Mg2Y2LuIn intermetallic (space group No. 164), biaxial ε∥ = +1.5%, (0001) plane; BLYP; density of states within about 0.2 eV of the Fermi level: 0.871 states/eV per atom; energy relative to the unstrained cell: 4.178 meV/atom; mean in-plane stress, positive in tension: 1.619 GPa
ordered Ba2Mg0.5Zn0.5 (space group No. 123); LAK; density of states within about 0.2 eV of the Fermi level: 0.989 states/eV per atom
tin lead silicide (Sn2PbSi) (space group No. 122), uniaxially strained by +2% along [110], zero transverse strain; OFR2; density of states within about 0.2 eV of the Fermi level: 0.075 states/eV per atom
In2GaAs2Sb (space group No. 156), uniaxial [0001] strain of -0.8%; HSE12; density of states within about 0.2 eV of the Fermi level: 0.028 states/eV per atom
Cu3Al5 intermetallic (space group No. 25); MS-B86bl; density of states within about 0.2 eV of the Fermi level: 0.330 states/eV per atom
scandium hafnium aluminum nitride (Sc2HfAlN) (space group No. 123), constrained to the Sc2TiAlN lattice; DFT-LDA; density of states within about 0.2 eV of the Fermi level: 0.468 states/eV per atom
zinc gallium germanide (ZnGa3Ge4) (space group No. 44); HSEsol; density of states within about 0.2 eV of the Fermi level: 0.304 states/eV per atom
K2AuBr2Cl2 (space group No. 65), biaxial ε∥ = -1.5%, (001) plane; HSE06 hybrid DFT; density of states within about 0.2 eV of the Fermi level: 0.400 states/eV per atom; energy relative to the unstrained cell: 1.232 meV/atom; mean in-plane stress, positive in tension: -0.477 GPa
CaAg2 intermetallic (space group No. 74); DFT (PBEsol); density of states within about 0.2 eV of the Fermi level: 0.374 states/eV per atom
indium silicide (InSi5) (space group No. 123); LAK; density of states within about 0.2 eV of the Fermi level: 0.380 states/eV per atom
NbIr3 intermetallic (space group No. 194), constrained to the WIr3 lattice; mBEEF (remark: doubtful); density of states within about 0.2 eV of the Fermi level: 0.304 states/eV per atom
W5Mo4 intermetallic (space group No. 139), biaxial ε∥ = -1%, (100) plane; HSE06 hybrid DFT; density of states within about 0.2 eV of the Fermi level: 0.367 states/eV per atom; energy relative to the unstrained cell: 6.482 meV/atom; mean in-plane stress, positive in tension: -6.600 GPa
YTiAl4 intermetallic (space group No. 216); HISS; density of states within about 0.2 eV of the Fermi level: 0.324 states/eV per atom; shear modulus (Hill average): 76.15 GPa; Young's modulus (Hill average): 183.4 GPa; elastic constant C11: 220.5 GPa; elastic constant C12: 44.82 GPa; elastic constant C44: 69.23 GPa
tin titanium telluride (Sn2TiTe6) (space group No. 12); LDA (VWN); density of states within about 0.2 eV of the Fermi level: 0.690 states/eV per atom
tantalum tungsten molybdenum carbide (Ta2WMoC4) (space group No. 25); DFT-LDA; density of states within about 0.2 eV of the Fermi level: 0.540 states/eV per atom
zirconium monosulfide (ZrS) (space group No. 129), biaxially strained by +2% in the (001) plane, cell otherwise fixed; HSE06 hybrid DFT (remark: doubtful); density of states within about 0.2 eV of the Fermi level: 0.564 states/eV per atom; mean Fermi velocity: 5.297 10⁵ m/s
NbRu2 intermetallic (space group No. 227); r2SCAN meta-GGA; density of states within about 0.2 eV of the Fermi level: 1.177 states/eV per atom
titanium gallium silicide (TiGaSi) (space group No. 63); MN15-L; density of states within about 0.2 eV of the Fermi level: 0.467 states/eV per atom
lithium barium titanium oxide (LiBa2TiO6) (space group No. 225); r2SCAN meta-GGA (remark: doubtful: two programs disagree under PBEsol); density of states within about 0.2 eV of the Fermi level: 0.677 states/eV per atom; largest spin moment on one atom: 0.516 μB
MgNb2Ti intermetallic (space group No. 123); LAK (remark: doubtful); density of states within about 0.2 eV of the Fermi level: 0.956 states/eV per atom; mean Fermi velocity: 2.832 10⁵ m/s
TaAl2 intermetallic (space group No. 191), constrained to the ZrAl2 lattice; DFT-LDA; density of states within about 0.2 eV of the Fermi level: 0.990 states/eV per atom; mean Fermi velocity: 3.696 10⁵ m/s
Pd2CuSn intermetallic (space group No. 139), biaxial ε∥ = -3%, (010) plane; TM; density of states within about 0.2 eV of the Fermi level: 0.347 states/eV per atom; mean Fermi velocity: 8.791 10⁵ m/s; mean in-plane stress, positive in tension: -4.679 GPa
AuIn2Ga intermetallic (space group No. 160); HSE06 hybrid DFT; density of states within about 0.2 eV of the Fermi level: 0.304 states/eV per atom; mean Fermi velocity: 12.30 10⁵ m/s
titanium aluminum silicide (Ti2AlSi) (space group No. 123); HSE06 hybrid DFT; density of states within about 0.2 eV of the Fermi level: 0.441 states/eV per atom; mean Fermi velocity: 6.018 10⁵ m/s; shear modulus (Hill average): 92.06 GPa; Young's modulus (Hill average): 226.5 GPa; elastic constant C11: 215.6 GPa; elastic constant C12: 120.1 GPa
Co2NiAl intermetallic (space group No. 123), at 3 gigapascals; HSE06 hybrid DFT; density of states within about 0.2 eV of the Fermi level: 0.262 states/eV per atom; spin polarisation near the Fermi level: 0.74 %; largest spin moment on one atom: 1.970 μB
NbAg intermetallic (space group No. 129); HISS; density of states within about 0.2 eV of the Fermi level: 0.586 states/eV per atom
LaAgGa2Al intermetallic (space group No. 119); DFT-LDA; density of states within about 0.2 eV of the Fermi level: 0.242 states/eV per atom
CoPd3 intermetallic (space group No. 139); HSE06 hybrid DFT; density of states within about 0.2 eV of the Fermi level: 0.393 states/eV per atom; spin polarisation near the Fermi level: -38.79 %; largest spin moment on one atom: 2.690 μB; vs measured: CoPd3 (alloy, Fm-3m): ordered moment = 2 μB (for Co, neutron diffuse scattering)
strontium magnesium gold silicide (SrMgAu2Si2) (space group No. 164); r2SCAN+SOC; density of states within about 0.2 eV of the Fermi level: 0.338 states/eV per atom
SrCaLa4In2N2 (space group I4/mmm), +3.6% uniaxial strain along [110]; r2SCAN+SOC; density of states within about 0.2 eV of the Fermi level: 0.367 states/eV per atom; energy relative to the unstrained cell: 10.18 meV/atom; uniaxial stress, positive in tension: 3.297 GPa
Sr2Cr3As2O2 (space group No. 119), at 8 gigapascals; DFT (PBEsol); density of states within about 0.2 eV of the Fermi level: 0.363 states/eV per atom; spin polarisation near the Fermi level: 28.11 %; largest spin moment on one atom: 2.526 μB; vs measured: Sr2Cr3As2O2 (I4/mmm) at ambient pressure: ordered moment = 2.19 μB (for Cr, 4 K, neutron powder diffraction)
Sr2ZnAl6 (space group C2/m); HSE06 hybrid DFT; density of states within about 0.2 eV of the Fermi level: 0.300 states/eV per atom